| crystal | space group | method | remark | atomic volume [Å³ per atom] | measured |
|---|---|---|---|---|---|
| B1 GaN | - | PET-OMAD-S (machine-learned potential) | - | 9.4 | GaN (P63mc): volume = 11.52 Å³/atom (diffraction) |
| rhombohedral PdMn | #166 | DFT-PBE | not the ground state | 15.2 | PdMn (P4/mmm): volume = 14.84 Å³/atom (diffraction) |
| monoclinic Pd4TaCaP4 | #12 | DFT (r2SCAN) | - | 16.7 | - |
| tetragonal AlGaSb2 | #115 | DFT (LDA) | - | 28.3 | - |
| orthorhombic Ag2RbI3 | #63 | DFT-PBEsol | - | 37.1 | - |
| rhombohedral Ti3Hf2C5 | #166 | PET-MAD-S 1.6 (machine-learned potential) | - | 11.2 | - |
| wurtzite AlAs | - | PET-MAD-S 1.6 (machine-learned potential) | - | 23.0 | AlAs (F-43m): volume = 22.67 Å³/atom (diffraction) |
| Cu | Fm-3m | BLYP | - | 12.4 | volume = 11.81 Å³/atom (diffraction) |